Calculated properties

GW (G₀W₀@PBE) predicts that B1 calcium sulfide (at a pressure of 2 GPa) has a computed Eg^dir of 4.873 eV. In the lab, CaS (Fm-3m) at ambient pressure shows a smallest direct gap of 5.34 eV.
HSEsol gives ordered Ga0.5Sc0.5N (P3m1) a computed Eg^dir of 3.512 eV.
HSE06@PBE gives ordered Cd0.5Zn0.5S (P6_3mc) (same cell size and shape as HgZnS2) a computed Eg^dir of 2.381 eV.
HSE06@PBE gives beta-cristobalite silica (I-42d) a computed Eg^dir of 7.628 eV. In the lab, SiO2 (P42/mnm) shows an optical gap of 8.75 eV (single crystal, 290 K, optical absorption threshold).